Task: estimate the HSE06 result for Rb₂K₂OsO₄ [C2/m].
Answer: calculated least direct gap 2.16 eV

Q: What does HSE06 give for LiAcBe2H8 [P-3]?
A: The calculated least direct gap is 4.82 eV, the calculated band gap with spin-orbit coupling is 4.68 eV and the calculated least direct gap with spin-orbit coupling is 4.70 eV.

Task: estimate the HSE06 result for C₆H₆N₂O [P2₁/c].
Answer: calculated least direct gap 4.85 eV and calculated band gap with spin-orbit coupling 4.72 eV

Q: What does HSE06 give for Cu₂C₅NH₄SBr [Pc]?
A: The calculated least direct gap is 3.06 eV and the calculated band gap with spin-orbit coupling is 2.61 eV.

Q: What does r2SCAN+rVV10 give for Cs₂YAgAt₆ [Fm3̄m]?
A: The calculated least direct gap is 2.36 eV, the calculated band gap with spin-orbit coupling is 1.65 eV and the calculated least direct gap with spin-orbit coupling is 1.76 eV.

Task: estimate the HSE06 result for C₁₃H₁₁N₃O₂ [P1̄].
Answer: calculated least direct gap 2.97 eV and calculated band gap with spin-orbit coupling 2.81 eV

Task: estimate the HSE06 result for CaPdGeO₅ [C2/c].
Answer: calculated least direct gap 1.84 eV and calculated band gap with spin-orbit coupling 1.75 eV

Task: estimate the r2SCAN+U result for Rb2FeIF6 [I4/mmm].
Answer: calculated least direct gap 2.20 eV and calculated band gap with spin-orbit coupling 2.05 eV

Q: What does HSE06 give for InPS4 [P21/c]?
A: The calculated least direct gap is 2.89 eV and the calculated band gap with spin-orbit coupling is 2.90 eV.
Measurements on InPS4 (I-4) find a band gap of 3.44 eV.

Task: estimate the HSE06 result for Tl₂PbPuBr₈ [P2/m].
Answer: calculated least direct gap 0.87 eV

Task: estimate the HSE06 result for Ca3PbCl8 [R-3m].
Answer: calculated least direct gap 5.52 eV, calculated band gap with spin-orbit coupling 4.46 eV and calculated least direct gap with spin-orbit coupling 4.76 eV

Q: What does HSE06 give for KLiMnSe₂ [I4̄m2]?
A: The calculated least direct gap is 3.37 eV.

Task: estimate the HSE06 result for Cs₂NiRh₂Se₄ [Fmmm].
Answer: calculated least direct gap 1.57 eV

Task: estimate the HSE06 result for CuMnTe4O10 [P42/nbc].
Answer: calculated least direct gap 3.33 eV and calculated band gap with spin-orbit coupling 3.33 eV

Task: estimate the HSE06 result for PbPdIO₆ [C2].
Answer: calculated least direct gap 2.17 eV

Task: estimate the HSE06 result for As₂Se₂S [R3̄m].
Answer: calculated least direct gap 0.86 eV and calculated band gap with spin-orbit coupling 0.79 eV
As measured, As2Se2S (amorphous) has an optical gap of 1.62 eV (298 K, photon energy where absorption coefficient is about 8 cm-1, optical transmission).

Q: What does HSE06 give for C₁₁H₁₆ClN₅O₂ [Cc]?
A: The calculated least direct gap is 4.81 eV and the calculated band gap with spin-orbit coupling is 4.81 eV.

Task: estimate the HSE06 result for Sr₃RuO₆ [P2₁/c].
Answer: calculated least direct gap 1.31 eV

Task: estimate the r²SCAN result for CaMnPa2O8 [Cmmm].
Answer: calculated least direct gap 2.06 eV and calculated band gap with spin-orbit coupling 1.92 eV

Q: What does GW (G0W0@r2SCAN) give for CaBeB₂O₅ [P2₁/c]?
A: The calculated least direct gap is 9.19 eV, the quasiparticle weight at valence top is 0.81 and the quasiparticle weight at conduction bottom is 0.86.

Task: estimate the r²SCAN result for BiAuOTe [P4/nmm].
Answer: calculated least direct gap 0.54 eV and calculated band gap with spin-orbit coupling 0.11 eV

Task: estimate the HSE06 result for Ra2YbAg5S6 [C2/m].
Answer: calculated least direct gap 0.86 eV

Task: estimate the GW (G0W0@r2SCAN) result for Sc₄C₃ [I4̄3d].
Answer: calculated least direct gap 1.04 eV, quasiparticle weight at valence top 0.73 and quasiparticle weight at conduction bottom 0.73

Task: estimate the HSE06 result for Tl₃Mg₂NpSe₆ [C2/m] (remark: HSE06's gap comes out well under the semilocal one, so its electrons may have settled in another state).
Answer: calculated least direct gap 0.59 eV

Q: What does HSE06 give for Tl2TcI4Cl2 [C2/m]?
A: The calculated least direct gap is 1.65 eV.

Task: estimate the r2SCAN+rVV10 result for C39H32CuIOP2 [P1].
Answer: calculated least direct gap 2.50 eV and calculated band gap with spin-orbit coupling 2.47 eV

Q: What does HSE06 give for Cs₂SrCdSb₂ [Pmc2₁]?
A: The calculated least direct gap is 0.93 eV, the calculated band gap with spin-orbit coupling is 0.77 eV and the calculated least direct gap with spin-orbit coupling is 0.77 eV.

Task: estimate the HSE06 result for C₁₁H₁₀CdN₂O₅ [P1̄].
Answer: calculated least direct gap 4.15 eV and calculated band gap with spin-orbit coupling 4.15 eV

Task: estimate the HSE06 result for FeVSbO6 [P42nm].
Answer: calculated least direct gap 3.10 eV and calculated band gap with spin-orbit coupling 3.09 eV

Q: What does HSE06 give for titanium(IV) carbonate (Ti(CO₃)₂) [P2₁/c]?
A: The calculated least direct gap is 3.60 eV and the calculated band gap with spin-orbit coupling is 3.53 eV.

Task: estimate the HSE06 result for C₉H₁₂N₆OS [P1̄].
Answer: calculated least direct gap 4.29 eV and calculated band gap with spin-orbit coupling 4.26 eV

Task: estimate the HSE06 result for K2Se2O7 [C2/c].
Answer: calculated least direct gap 5.42 eV and calculated band gap with spin-orbit coupling 5.35 eV